According to PBEsol+SOC, Ca3NdPd4 (space group P4/mmm, no. 123) has a net magnetization of 0.42 μB per atom.
At the r2SCAN level, Sc2PdGa2 (space group P4/mbm, no. 127) shows a ΔHf of -0.81 eV per atom.
According to PBEsol, Sc2Ti2BiSb (space group Cmcm, no. 63) has an electronic density of states near the Fermi level (within about 0.4 eV) of 1.112 states/eV per atom, an arithmetic mean of the Voigt and Reuss shear moduli of 47.20 GPa, a VRH Young's modulus of 121.2 GPa, a Γ-point frequency of the computational cell's topmost phonon branch of 264.1 1/cm, a total-energy difference E − E(ordered I4mm) of 3.185 meV/atom and a VRH Poisson's ratio of 0.284.
At the r2SCAN level, CuFeBi (space group P4/nmm, no. 129) (-0.8% uniaxial strain along [001]) shows a net magnetization of 0.90 μB per atom.
According to HSE06+D3, C10H16O5 (space group P1, no. 1) (at 2 GPa) has a lattice parameter a of 5.665 Å, a lattice parameter b of 6.290 Å, a c-axis length of 7.033 Å, a crystallographic density Dx of 1.584 g/cm^3 and a mean nearest-neighbor separation of 1.133 Å.
At the PET-OMAD-S (machine-learned potential) level, SnPb9Si2 (space group P-4m2) (remark: without LO-TO splitting) shows a top zone-centre optical mode of 267 1/cm.
According to r2SCAN, Hf6VSb2 (space group P-62m) (at 6 GPa) has a V/N of 20.1 A^3/atom.
At the HSE06 level, NaUO3 (space group Pm-3m, no. 221) shows a calculated energy gap of 3.43 eV.
According to HSE06, CsSrSb (space group P63/mmc, no. 194) has a me* of 0.36 mₑ.
At the PBEsol level, GaHfZr2N4 (space group P2/m, no. 10) shows an avg. NN distance at the Ga site (6 neighbors) of 2.161 Å.
According to PBEsol, Ti3Co5Al4 (space group Pmm2, no. 25) has a lattice parameter a of 2.859 Å, a lattice parameter b of 4.070 Å, a c-axis length of 13.07 Å, a crystallographic density Dx of 5.961 g/cm^3 and a mean nearest-neighbor separation of 2.478 Å.
At the MACE-MPA-0 (machine-learned potential) level, MgLa2CoC (space group P4/mmm) (at 8 GPa) shows a V/N of 19.9 A^3/atom.
According to optB88-vdW, CoFePdNi (space group P2/m, no. 10) has a net magnetization of 1.37 μB per atom. In the lab, Fe0.25Co0.25Ni0.25Pd0.25 (alloy, Fm-3m) shows a saturation moment per atom of 1.458 μB (50 K, isothermal magnetization curve).
At the r2SCAN+D3(BJ) level, C6H8N2O4 (space group P21/c) shows a V/N of 9.7 A^3/atom. Experiment gives it a volume of 10.07 Å³/atom (296 K, diffraction).
At the HSE12s level, C5H6N2S5 (space group P-1, no. 2) shows a calculated energy gap of 1.88 eV.
At the r2SCAN level, Cs3MnO4 (space group I-42m, no. 121) shows a net magnetization of 0.25 μB per atom.
According to r2SCAN, VPt3Zn2 (space group P4/mmm, no. 123) has a ΔHf of -0.62 eV per atom.
At the r2SCAN level, chalcopyrite ZnGeP2 shows a V/N of 19.9 A^3/atom. As measured, it has a volume of 20.05 Å³/atom (diffraction).
According to LDA, Ti5Al2C2N (space group R-3m, no. 166) has an electronic density of states near the Fermi level (within about 0.2 eV) of 0.411 states/eV per atom.
At the r2SCANh level, C2H6Cl5SeTa (space group Cmc21, no. 36) (-2% biaxial strain in the (001) plane) shows a calculated minimum direct band gap of 3.207 eV.
At the B3PW91 level, LiSb3O8 (space group C2/m, no. 12) shows a calculated minimum direct band gap of 2.260 eV.
At the LDA level, PuRu2Si2 (space group Fmmm, no. 69) (+3.6% biaxial strain in the (001) plane) (remark: not the ground state) shows an electronic density of states near the Fermi level (within about 0.4 eV) of 1.854 states/eV per atom and a maximum site-projected spin moment of 4.715 μ_B.
According to HSE06, LaHfNbO6 (space group P312, no. 149) has a me* of 1.50 mₑ.
At the HSE06@PBE level, Li7NbO6 (space group R3, no. 146) shows a calculated minimum direct band gap of 6.073 eV.